orthorhombic ordered Hf0.5Zr0.5Si (Pmc21, #26) was studied in GGA-PBE, where its density of states within about 0.2 eV of the Fermi level equals 0.253 states/eV per atom.

Within rSCAN, CdSiS2 (P-6m2) is found to have a density of states within about 0.2 eV of the Fermi level of 0.155 states/eV per atom.

hexagonal Ti (P6/mmm, #191) was studied in GGA-PBE, where its density of states within about 0.2 eV of the Fermi level equals 0.942 states/eV per atom, its mean Fermi velocity equals 2.356 10⁵ m/s, its shear modulus (Hill average) equals 64.06 GPa, its Young's modulus (Hill average) equals 162.8 GPa, its elastic constant C11 equals 207.7 GPa and its elastic constant C12 equals 87.10 GPa. In experiments on it, the shear modulus is 60 GPa (polycrystal, resonant ultrasound), the Young's modulus is 152 GPa (polycrystal, resonant ultrasound), the C11 is 178.9 GPa (300 K, measured polycrystal stiffness) and the C12 is 90.2 GPa (300 K, measured polycrystal stiffness).

Within GGA-PBE, Zr2WC (P63/mmc) is found to have a density of states within about 0.2 eV of the Fermi level of 0.889 states/eV per atom.

Within SCAN, hexagonal WP (P-6m2, #187) is found to have a density of states within about 0.2 eV of the Fermi level of 0.350 states/eV per atom and a mean Fermi velocity of 7.250 10⁵ m/s.

trigonal AgInS2 (P3m1, #156) was studied in GGA-PBEsol, where its density of states within about 0.2 eV of the Fermi level equals 0.177 states/eV per atom and its energy relative to the I-42d structure equals 93.68 meV/atom.

A 2D slab of TiZrSe2Te2 was studied in r2SCAN meta-GGA (remark: doubtful), where its density of states within about 0.2 eV of the Fermi level equals 0.214 states/eV per atom.

NaTl-type LiCd (Fd-3m) was studied in GGA-PBEsol, where its density of states within about 0.2 eV of the Fermi level equals 0.325 states/eV per atom, its mean Fermi velocity equals 10.38 10⁵ m/s, its shear modulus (Hill average) equals 18.01 GPa, its Young's modulus (Hill average) equals 47.21 GPa, its elastic constant C11 equals 49.38 GPa and its elastic constant C12 equals 37.72 GPa.

hexagonal TiMoN2 (P-6m2, #187) (biaxial ε_∥ = -3%, (10-10) plane) was studied in GGA-PBE, where its density of states within about 0.2 eV of the Fermi level equals 0.375 states/eV per atom, its mean Fermi velocity equals 2.362 10⁵ m/s, its energy relative to the unstrained cell equals 41.55 meV/atom and its mean in-plane stress, positive in tension equals -23.17 GPa.

cubic RuPbGeTaO6 (F-43m, #216) was studied in WC, where its density of states within about 0.2 eV of the Fermi level equals 0.363 states/eV per atom, its spin polarisation near the Fermi level equals -39.07 % and its largest spin moment on one atom equals 0.615 μB.

Within rev-vdW-DF2, Cu2SeI2 (Pmmm) (on the lattice of Cu2SeBr2) is found to have a density of states within about 0.2 eV of the Fermi level of 0.791 states/eV per atom.

cubic PrN (Fm-3m, #225) (biaxial ε_∥ = +0.5%, (001) plane) was studied in GGA-PBEsol, where its density of states within about 0.2 eV of the Fermi level equals 3.421 states/eV per atom, its mean Fermi velocity equals 0.611 10⁵ m/s, its spin polarisation near the Fermi level equals 93.51 %, its largest spin moment on one atom equals 1.687 μB, its energy relative to the unstrained cell equals 0.545 meV/atom and its mean in-plane stress, positive in tension equals 1.412 GPa.

Within GGA-PBEsol, hexagonal Mg2WB6 (P6/mmm, #191) (biaxial ε_∥ = +2%, (0001) plane) is found to have a density of states within about 0.2 eV of the Fermi level of 0.261 states/eV per atom and a mean in-plane stress, positive in tension of 11.15 GPa.

Within DFT-LDA, Ru2NiCu (R3m) (on the lattice of Co2NiCu) is found to have a density of states within about 0.2 eV of the Fermi level of 0.953 states/eV per atom and a mean Fermi velocity of 3.739 10⁵ m/s.

Within r2SCAN meta-GGA, rhombohedral TiRuCN (R3m, #160) is found to have a density of states within about 0.2 eV of the Fermi level of 0.585 states/eV per atom and a mean Fermi velocity of 2.762 10⁵ m/s.

Within GGA-PBEsol, hexagonal AlCu (P-6m2, #187) is found to have a density of states within about 0.2 eV of the Fermi level of 0.236 states/eV per atom and a mean Fermi velocity of 8.507 10⁵ m/s.